Computed values

chalcopyrite CuInSe2 in I-42d by LDA → G_Hill 24.36 GPa, Young's modulus (Voigt–Reuss–Hill average) 65.33 GPa, second-order elastic constant C11 87.68 GPa, second-order elastic constant C12 58.50 GPa, second-order elastic constant C13 58.75 GPa, second-order elastic constant C33 87.96 GPa [experiment: shear modulus 21.81 GPa (polycrystal, 295 K, from pulse-echo speeds of sound), Young's modulus 58.94 GPa (polycrystal, 295 K, from pulse-echo speeds of sound)]
Ti2MoCu in P4/mmm by EAM (force field) (remark: doubtful: it relaxed to a cell whose proportions differ from the given one's by over 8%) → G_Hill 59.21 GPa, Young's modulus (Voigt–Reuss–Hill average) 154.9 GPa, second-order elastic constant C11 190.4 GPa, second-order elastic constant C12 107.0 GPa, second-order elastic constant C13 111.6 GPa, second-order elastic constant C33 169.2 GPa
Sc6PtTe2 in P-62m by PET-MAD-S 1.6 (machine-learned potential) → G_Hill 36.40 GPa, Young's modulus (Voigt–Reuss–Hill average) 93.57 GPa, second-order elastic constant C11 111.6 GPa, second-order elastic constant C12 54.63 GPa, second-order elastic constant C13 53.91 GPa, second-order elastic constant C33 105.6 GPa
Mg2HgSe3 in Cc by PBEsol → G_Hill 14.55 GPa, Young's modulus (Voigt–Reuss–Hill average) 39.66 GPa, isotropic Poisson ratio (VRH) 0.363, isotropic aggregate V_P 3.683 km s⁻¹, polycrystalline shear wave velocity 1.708 km s⁻¹
TiNbMo4 in Cmmm by PET-OMat-S (machine-learned potential) → G_Hill 73.22 GPa, Young's modulus (Voigt–Reuss–Hill average) 196.8 GPa, isotropic Poisson ratio (VRH) 0.344, isotropic aggregate V_P 5.854 km s⁻¹, polycrystalline shear wave velocity 2.858 km s⁻¹, Debye temperature from elastic wave velocities 377.8 K
ScMnRh2 in Fm-3m by SevenNet-l3i5 (machine-learned potential) → G_Hill 37.59 GPa, Young's modulus (Voigt–Reuss–Hill average) 103.9 GPa, second-order elastic constant C11 172.5 GPa, second-order elastic constant C12 134.6 GPa, second-order elastic constant C44 59.29 GPa, isotropic Poisson ratio (VRH) 0.382
Ti5Co4Cu in P4/mmm by EAM (force field) → G_Hill 31.18 GPa, Young's modulus (Voigt–Reuss–Hill average) 86.38 GPa, second-order elastic constant C11 130.4 GPa, second-order elastic constant C12 123.2 GPa, second-order elastic constant C13 122.8 GPa, second-order elastic constant C33 130.4 GPa
FePt4Pd4 in I4/mmm by SevenNet-0 (machine-learned potential) → G_Hill 44.54 GPa, Young's modulus (Voigt–Reuss–Hill average) 122.7 GPa, second-order elastic constant C11 253.0 GPa, second-order elastic constant C12 98.09 GPa, second-order elastic constant C13 150.6 GPa, second-order elastic constant C33 192.1 GPa
Hf4Cr3C2N5 in R3m by PET-OMat-S (machine-learned potential) → G_Hill 105.4 GPa, Young's modulus (Voigt–Reuss–Hill average) 271.4 GPa, second-order elastic constant C11 432.1 GPa, second-order elastic constant C12 134.1 GPa, second-order elastic constant C13 130.0 GPa, second-order elastic constant C33 292.5 GPa
Ti3Pt4Si4 in Immm by PET-OMat-S (machine-learned potential) → G_Hill 69.66 GPa, Young's modulus (Voigt–Reuss–Hill average) 185.0 GPa, maximum zone-centre vibrational frequency of the computational cell 489.5 cm⁻¹, isotropic Poisson ratio (VRH) 0.328, isotropic aggregate V_P 5.174 km s⁻¹, polycrystalline shear wave velocity 2.618 km s⁻¹
Sr5SnSe6 in C2/m by PBEsol → G_Hill 27.81 GPa, Young's modulus (Voigt–Reuss–Hill average) 69.68 GPa, isotropic Poisson ratio (VRH) 0.253, isotropic aggregate V_P 4.164 km s⁻¹, polycrystalline shear wave velocity 2.395 km s⁻¹
Fe2Co2Pd in I4/mmm by EAM (force field) → G_Hill 58.15 GPa, Young's modulus (Voigt–Reuss–Hill average) 157.6 GPa, second-order elastic constant C11 219.1 GPa, second-order elastic constant C12 169.6 GPa, second-order elastic constant C13 168.0 GPa, second-order elastic constant C33 193.2 GPa